First-principles data

Pt4GeSi3 (space group R3m) by PET-OMat-S (machine-learned potential) → lowest ω_opt(Γ) (< 0 if imaginary) -55.81 cm-1
NiN6H12O4 (space group C2/m) by LDA → highest spin moment of any atom 1.400 μ_B
Ru4GeSi3 (space group R3) by GGA-PBEsol → cell volume per atom 13.2 Å³ per atom
hcp Y, under uniaxial strain of -1.5% in the [11-20] direction by PET-OMat-S (machine-learned potential) → strain energy 0.981 meV atom⁻¹, uniaxial stress σ (positive in tension) -0.661 GPa
GaAl2N3 (space group P3m1), under uniaxial strain of +2% in the [0001] direction by r2SCAN+D3(BJ) (remark: doubtful) → mh* (harmonic average over directions) 0.577 m_0
Nb2CN (space group Pmm2) by SevenNet-l3i5 (machine-learned potential) → ΔHf -0.75 eV per atom
BaZrO2 (space group R3m), under uniaxial strain of -3% in the [0001] direction by GGA-PBE → theoretical energy gap 0.00 eV
GaAlAsP (space group Cm) by GFN1-xTB (tight binding) → cell volume per atom 22.2 Å³ per atom
SnSSe, two-dimensional (2D) nanosheet by HSE03 → theoretical energy gap 1.48 eV
CaCdF4 (space group P4/mmm), -1.6% (100) biaxial strain by MS2 → CBM effective mass 0.50 m_0
Cd2SeTe (space group R3m), -3.6% biaxial strain in the (0001) plane by GGA-PBEsol (remark: doubtful) → strain energy 20.91 meV atom⁻¹
Cd2InN (space group Cmcm) by LDA (remark: doubtful: it relaxed to a cell whose proportions differ from the given one's by over 8%) → density of states within about 0.2 eV of the Fermi energy 0.276 states/eV per atom
CoNi3SiGe3 (space group Pm) by MACE-MPA-0 (machine-learned potential) → lowest ω_opt(Γ) (< 0 if imaginary) 113.7 cm-1
LaTi2ScO6 (space group Cm) by vdW-DF-C09 → ΔHf -3.39 eV per atom
PbCd5S3Se3 (space group Cm), shear strain of +2.25% between the [100] and [010] directions by GGA-PBEsol → strain energy 0.235 meV atom⁻¹, shear stress 0.119 GPa
yavapaiite-type BaMoP2O8, -0.8% (001) biaxial strain by GGA-PBEsol → cell volume per atom 14.0 Å³ per atom [experimental value: unstrained BaMoP2O8 (C2/m): volume 14.06 Å³/atom (diffraction)]
TiWAs2 (space group Imm2), +0.5% (010) biaxial strain by PET-OMat-S (machine-learned potential) (remark: without LO-TO splitting) → highest optical phonon frequency at Γ 318 cm-1
Cs2PNO6 (space group Pm) by AM05 → cell volume per atom 22.9 Å³ per atom
TaWO4 (space group P-6m2) by rVV10 → a 2.929 Å, cell parameter along the c axis 9.818 Å, mass density 9.762 g cm⁻³, avg. NN distance rNN 2.082 Å, shortest center-to-vertex distance in the W coordination polyhedron 2.085 Å, longest W–X distance (X = first-shell neighbor) 2.085 Å
PbSiP2 (space group R3m), at 2 GPa by PET-OMAD-S+D3(BJ) (machine-learned potential) → lowest ω_opt(Γ) (< 0 if imaginary) 39.50 cm-1
PbCrO3 (space group Pm-3m) by GGA-PBE (remark: not the ground state) → single-crystal elastic constant C44 100.4 GPa, highest spin moment of any atom 1.940 μ_B, polycrystalline Poisson's ratio ν (Hill average) 0.372 [experimental value: ordered moment 2.2 μB (cubic perovskite, powder, for Cr, neutron diffraction)]
TmCr4C (space group P6/mmm) by GGA-PBE → a 5.115 Å, cell parameter along the c axis 6.844 Å
PdCo (space group R-3m) by vdW-DF-cx (remark: not the ground state) → density of states within about 0.4 eV of the Fermi energy 1.576 states/eV per atom, highest spin moment of any atom 1.798 μ_B [experimental value: PdCo (phase not stated): ordered moment 1.97 μB (for Co, neutron diffraction)]
Pb2Pd (space group I4/mmm) by vdW-DF-C09 → bulk modulus 62 GPa
CsGeBrI2 (space group P4/mmm), constrained to the CsGeClI2 lattice by PET-MAD-S 1.6 (machine-learned potential) → bulk modulus 26 GPa
PbCdO2 (space group P4/mmm) by GGA-PBEsol → DOS at the Fermi level 0.100 states/eV per atom
KAlTe2 (space group I4/mcm), +1% (001) biaxial strain by GGA-PBEsol → theoretical Eg (direct) 1.725 eV
YScN2 (space group Cm) by PET-OMat-S (machine-learned potential) → Hill-averaged shear modulus GH 126.0 GPa, polycrystalline Young's modulus (Hill) 302.2 GPa, polycrystalline Poisson's ratio ν (Hill average) 0.199, speed of sound (longitudinal, polycrystalline) 8.108 km/s, S-wave velocity of the polycrystalline material 4.968 km/s, elastic Debye temperature θD 691.5 K
MoWN2 (space group P-6m2), constrained to the CrWN2 lattice by SCAN → density of states within about 0.2 eV of the Fermi energy 0.421 states/eV per atom, mean Fermi speed 7.520 10⁵ m/s
B3 AlP, +0.5% (110) biaxial strain by LDA → strain energy 0.538 meV atom⁻¹, average in-plane stress (σxx + σyy)/2 (tensile > 0) 0.899 GPa
AgRuOS (space group R3m) by MACE-MPA-0 (machine-learned potential) → lowest ω_opt(Γ) (< 0 if imaginary) -74.40 cm-1
HFeSe2 (space group P-1) by GGA-PBE → net magnetic moment μ 0.00 μB/atom